| compound | space group | case | functional | remark | result | lab value |
|---|---|---|---|---|---|---|
| BeCuGaSe3 | Cm | - | DFT-PBEsol | doubtful | εs 11 | - |
| InAl3P2As2 | R3m | +2% biaxial strain in the (0001) plane, other dimensions held | DFT-PBEsol | without LO-TO splitting | top zone-centre optical mode 430 cm⁻¹ | - |
| In2GaSb3 | I-4m2 | - | DFT-PBEsol | without LO-TO splitting | top zone-centre optical mode 201 cm⁻¹ | - |
| VB3 | R-3m | - | TM | - | volume per atom 8 Å³/atom | - |
| Ba3Ca3SeS5 | Cm | - | r²SCAN-L | - | mixing energy relative to BaCaS2 and BaCaSe2 in the R-3m structure 4.286 meV/atom | - |
| Zr4Si2CN | P-3m1 | - | r²SCAN-L | - | density of electronic states g(E) within roughly 0.2 eV on either side of the Fermi level 0.397 states/eV per atom | - |
| ZrRuFeSn | F-43m | - | DFT (LDA) | - | elastic stiffness coefficient c44 101.9 GPa; ν_VRH 0.290; vL (polycrystal) 5.950 km/s; polycrystalline transverse sound velocity 3.234 km/s; Debye temperature from elastic constants 432.7 K | - |
| SrPt3Sn2 | P6/mmm | - | HSEsol+SOC | - | calculated electronic band gap 0.0 eV | - |
| Cu4AlSn | F-43m | - | MN15-L | - | calculated electronic band gap 0.0 eV | - |
| MnRuNiAl | F-43m | uniaxial strain ε = +0.75% along [001] | PBEsol+DMFT | - | largest lasting magnetic moment of any d shell in the paramagnetic regime 3.399 μB; largest instantaneous d-electron local moment 3.599 μB | - |
| antiperovskite Sc3InN | - | - | DFT (LDA) | - | volume per atom 17 Å³/atom | volume 17.60 Å³/atom (diffraction) |
| Al3PSb2 | Imm2 | - | r²SCAN+D3(BJ) | doubtful: it includes the strain energy of another functional's geometry | formation energy from the elements -0.3 eV per atom | - |